ordered MoSe0.5Te1.5 [P3m1], -2.25% biaxial strain in the (0001) plane by PBE+D2 => theoretical band gap Eg 0.46 eV
In2GaAlN4 [Cm], +2.25% uniaxial strain along [100] by GFN1-xTB (tight binding) => V/N 14.9 Å^3/atom
HfTiTaNbN4 [P2/m] by PET-OMat-S (machine-learned potential) => E_f -1.37 eV per atom
SnGe2Se3 [C2/m], +2.25% biaxial strain in the (010) plane, other dimensions held by GGA-PBE => mean nearest-neighbor separation 2.815 angstrom, minimum first-shell distance around Sn 2.879 angstrom, d_max from Sn to its first coordination shell 3.232 angstrom
zinc-blende SnC [F-43m] by SevenNet-0 (machine-learned potential) => bulk modulus B 157 GPa
marinite Li2FeS2O8 by r²SCAN => magnetic moment per atom 0.00 Bohr magnetons per atom
B1 zinc(II) oxide by PBE+D3 => theoretical minimum vertical band gap 1.939 eV [experimental value: ZnO (P63mc): band gap 3.4 eV]
La2YLuO6 [Pm] by MACE-MPA-0 (machine-learned potential) => E_f -3.63 eV per atom
Mg2CdWO6 [Imm2] by r²SCAN => crystal density 4.914 g/cc, mean nearest-neighbor separation 1.922 angstrom, cell length a 6.061 angstrom, lattice parameter b 6.344 angstrom, c-axis length 7.748 angstrom, mean distance d_avg of the 5 nearest atoms from the Mg site 2.088 angstrom
tantalum ditelluride (TaTe2) [R-3m], -3% uniaxial strain along [11-20] by PBE+D3(BJ) => V/N 25.4 Å^3/atom [experimental value: unstrained TaTe2 (C2/m): volume 26.32 Å³/atom (diffraction)]
ordered Hf0.25Zr0.75O2 [I-42m], at 3 GPa by GGA-PBEsol => ΔV/V -1.526 %
CoNiO2 [P2/m] by LDA => theoretical band gap Eg 0.00 eV